Calculated properties

crystal; space group; system; theory; remark; result; expt.
orthorhombic cesium tetrachloroaluminate; Pnma, no. 62; tellurium substituting for chlorine (site 1 of 3), substitution level 1/32; HISS; -; "calculated largest energy gap near the Fermi level 3.110 eV; calculated occupied-unoccupied gap 1.945 eV; total spin magnetic moment of the cell 1 μB; maximum spin magnetic moment on a single atom 0.461 μB"; -
hexagonal Al1 B1 Ba1 F2 O3; P63/m, no. 176; neutral oxygen vacancy, 48-site supercell; DD-r2SCANH; -; "calculated largest energy gap near the Fermi level 7.727 eV; calculated occupied-unoccupied gap 7.727 eV"; undoped Al1 B1 Ba1 F2 O3 (P-62c): optical gap 7.52 eV (UV absorption edge)
triclinic ordered Cd0.75Hg0.25S; P1, no. 1; neutral sulfur vacancy (site 1 of 8), 32-site supercell; hybrid DFT (HSE06); -; "calculated largest energy gap near the Fermi level 2.162 eV; calculated occupied-unoccupied gap 2.162 eV"; -
rhombohedral BiAlO3; R3c; -; GW (G₀W₀@HSE06); -; "calculated largest energy gap near the Fermi level 4.328 eV; calculated occupied-unoccupied gap 4.328 eV"; -
double perovskite Ba2YSbO6; -; -; hybrid DFT (HSE06); -; "calculated largest energy gap near the Fermi level 5.724 eV; calculated occupied-unoccupied gap 5.724 eV"; -
Na2NiO2; Cmc21; neutral Ni vacancy, 30-atom cell; HSEsol; doubtful; calculated largest energy gap near the Fermi level 1.164 eV; -
Ga12Al9Ge2P19; P1; close pair; DFT (r2SCAN); -; "calculated largest energy gap near the Fermi level 0.931 eV; calculated occupied-unoccupied gap 0.339 eV"; -
trigonal Al2 Ga1 P3; P3m1, no. 156; neutral aluminum-on-gallium antisite (site 1 of 2), 48-site supercell; PBEsol+D3(BJ); -; "calculated largest energy gap near the Fermi level 1.537 eV; calculated occupied-unoccupied gap 1.537 eV"; -
tetragonal C2 Cu1 Rb1; P42/mmc, no. 131; neutral copper vacancy, 32-site supercell; hybrid DFT (HSE06); -; "calculated largest energy gap near the Fermi level 2.429 eV; calculated occupied-unoccupied gap 0.587 eV; total spin magnetic moment of the cell 1 μB; maximum spin magnetic moment on a single atom 0.291 μB"; -
tetragonal H5 Mn1 Rb3; I4/mcm, no. 140; -; DFT (PBEsol); not the ground state; "calculated largest energy gap near the Fermi level 1.521 eV; calculated occupied-unoccupied gap 1.521 eV"; -
monoclinic Al4 Ga1 N8 Sc3; Cm, no. 8; strontium substituting for scandium (site 1 of 3), substitution level 1/6; hybrid DFT (HSE06); -; "calculated largest energy gap near the Fermi level 1.785 eV; calculated occupied-unoccupied gap 1.785 eV; total spin magnetic moment of the cell 1 μB; maximum spin magnetic moment on a single atom 0.457 μB"; -
InNbO4; P2/c; Ni substituting for In, 1 in 4; DFT (r2SCAN); doubtful; calculated largest energy gap near the Fermi level 1.252 eV; -
monoclinic Cs1 Te2 Ti1; C2/c, no. 15; neutral tellurium-on-titanium antisite, 32-site supercell; r2SCAN+D3(BJ); -; "calculated largest energy gap near the Fermi level 0.564 eV; calculated occupied-unoccupied gap 0.564 eV"; -
tetragonal Br4 Cl2 Cs2 Po1; I4/mmm, no. 139; bismuth substituting for polonium, substitution level 1/4; r2SCANh; -; "calculated largest energy gap near the Fermi level 2.545 eV; total spin magnetic moment of the cell 1 μB; maximum spin magnetic moment on a single atom 0.115 μB"; -
monoclinic Ge3 Sb1 Te5 Tl1; Cm, no. 8; iodine substituting for tellurium (site 3 of 5), substitution level 1/15; hybrid DFT (HSE06); -; "calculated largest energy gap near the Fermi level 0.275 eV; calculated occupied-unoccupied gap 0.000 eV"; -
2H-tungsten ditelluride; P63/mmc, no. 194; -; DFT (r2SCAN); -; "calculated largest energy gap near the Fermi level 0.990 eV; calculated occupied-unoccupied gap 0.990 eV"; WTe2 (1T' monolayer, Pmn21): band gap 0.06 eV (monolayer, film, ARPES)